Computed values

Q: What does DFT (r2SCAN) give for IrO2 (space group P42/mnm)?
A: The resistivity from phonons at 300 K (in the basal plane) is 7.353 μΩ cm, the resistivity from phonons at 300 K (along c) is 12.25 μΩ cm, the electron-phonon coupling constant λ is 0.166 and the electrons' mean free path at 300 K is 15.54 nm.
Experiment gives it a resistivity of 28 μΩ cm (rutile, single crystal, in the basal plane, 300 K, resistivity) and a resistivity of 49 μΩ cm (rutile, single crystal, along c, 300 K, resistivity).

Q: What does DFT (PBEsol) give for SrAu2Al (space group R-3m) (on the lattice of SrPt2Al)?
A: The resistivity from phonons at 300 K (in the basal plane) is 8.796 μΩ cm, the resistivity from phonons at 300 K (along c) is 50.82 μΩ cm, the electron-phonon coupling constant λ is 0.436 and the electrons' mean free path at 300 K is 9.276 nm.

Q: What does DFT (r2SCAN) give for LaGe2 (space group R-3m)?
A: The resistivity from phonons at 300 K (in the basal plane) is 35.36 μΩ cm, the resistivity from phonons at 300 K (along c) is 65.94 μΩ cm, the electron-phonon coupling constant λ is 0.497 and the electrons' mean free path at 300 K is 4.186 nm.
As measured, LaGe2 (phase not stated) has a resistivity of 87 μΩ cm (298 K).

Task: estimate the DFT (r2SCAN) result for TaW2N3 (space group R32).
Answer: resistivity from phonons at 300 K (in the basal plane) 31.97 μΩ cm, resistivity from phonons at 300 K (along c) 27.86 μΩ cm, electron-phonon coupling constant λ 1.327 and electrons' mean free path at 300 K 2.420 nm